{"compound": "K2NiF4-type Rb2MgF4", "space_group": "I4/mmm", "method": "r²SCAN", "volume per atom [Å³/atom]": 16.2}
{"compound": "La2IrSi", "space_group": "I41md", "method": "r²SCAN", "volume per atom [Å³/atom]": 25.3}
{"compound": "CeVB4", "space_group": "Cmmm", "method": "r²SCAN", "volume per atom [Å³/atom]": 10.5}
{"compound": "Rb3Sr2Pd10Tl5", "space_group": "C2/m", "method": "r²SCAN", "volume per atom [Å³/atom]": 27.0}
{"compound": "Cs3LiBS4", "space_group": "C2/m", "method": "r²SCAN", "volume per atom [Å³/atom]": 34.2}
{"compound": "MgBe2F6", "space_group": "I-42m", "method": "GGA-PBE", "volume per atom [Å³/atom]": 22.0}
{"compound": "ZnMn2N2", "space_group": "P63/mmc", "method": "r²SCAN", "volume per atom [Å³/atom]": 11.8}
{"compound": "Sr3SnTeS7", "space_group": "P63", "method": "r2SCANh", "volume per atom [Å³/atom]": 28.8}
{"compound": "La2Ni8B2H", "space_group": "Cmm2", "method": "r²SCAN", "volume per atom [Å³/atom]": 12.1}
{"compound": "CrReO4", "space_group": "C2/m", "method": "r2SCAN+U", "volume per atom [Å³/atom]": 10.3, "expt.": "volume 10.23 Å³/atom (diffraction)"}
{"compound": "Cs2AuIn", "space_group": "Cmcm", "method": "r²SCAN", "volume per atom [Å³/atom]": 46.8}
{"compound": "Li6Ni5Al8O20", "space_group": "Cm", "method": "r2SCAN+U", "volume per atom [Å³/atom]": 8.5}
{"compound": "NbI4 (niobium(IV) iodide)", "space_group": "Cc", "method": "r2SCAN+rVV10", "volume per atom [Å³/atom]": 35.8}
{"compound": "HfW4C5", "space_group": "P63/mmc", "method": "r²SCAN", "volume per atom [Å³/atom]": 10.9}
{"compound": "LiCaAl", "space_group": "Imma", "method": "r²SCAN", "volume per atom [Å³/atom]": 23.0}
{"compound": "Ni2F5", "space_group": "C2/c", "method": "r2SCAN+U", "volume per atom [Å³/atom]": 11.4}
{"compound": "HfNbSnB", "space_group": "P-3m1", "method": "GGA-PBE", "volume per atom [Å³/atom]": 17.6}
{"compound": "ScAuSi", "space_group": "P-6m2", "method": "r²SCAN", "volume per atom [Å³/atom]": 17.7, "expt.": "volume 17.42 Å³/atom (diffraction)"}
{"compound": "Dy6O8(O2)", "space_group": "C2/m", "method": "r²SCAN", "volume per atom [Å³/atom]": 13.2}
{"compound": "Sr2FeIrO6", "space_group": "I4/mmm", "method": "r²SCAN", "volume per atom [Å³/atom]": 12.2}
{"compound": "ZnCr5S8", "space_group": "I-4m2", "method": "r²SCAN", "volume per atom [Å³/atom]": 18.0}
{"compound": "hexagonal lanthanum sesquioxide", "method": "r2SCAN+U", "volume per atom [Å³/atom]": 16.4, "expt.": "La2O3 (Ia-3): volume 18.62 Å³/atom (diffraction)"}
{"compound": "La3Au3Sb4", "space_group": "I-43d", "method": "r2SCAN+rVV10", "volume per atom [Å³/atom]": 26.2}
{"compound": "GaCl", "space_group": "Fm-3m", "method": "GGA-PBE", "volume per atom [Å³/atom]": 28.4}
{"compound": "NbB3", "space_group": "P63/mmc", "method": "r²SCAN", "volume per atom [Å³/atom]": 9.9}
{"compound": "K3Ag3Sb2", "space_group": "R-3m", "method": "r2SCAN+rVV10", "volume per atom [Å³/atom]": 30.1}
{"compound": "RbZn4SiSb2", "space_group": "P4/mmm", "method": "r2SCAN+rVV10", "volume per atom [Å³/atom]": 23.8}
{"compound": "BaF2", "space_group": "P4/nmm", "method": "r²SCAN", "volume per atom [Å³/atom]": 18.1, "expt.": "BaF2 (Fm-3m): volume 19.86 Å³/atom (diffraction)"}
{"compound": "AlP2O5N", "space_group": "Fmm2", "method": "r²SCAN", "volume per atom [Å³/atom]": 17.8}
{"compound": "Na2CaBr4", "space_group": "Fd-3m", "method": "GGA-PBE", "volume per atom [Å³/atom]": 33.6}
{"compound": "Th2CN", "space_group": "R-3m", "method": "r²SCAN", "volume per atom [Å³/atom]": 18.4}
{"compound": "Tl2CuPdCl6", "space_group": "P21/m", "method": "r2SCAN+rVV10", "volume per atom [Å³/atom]": 25.7}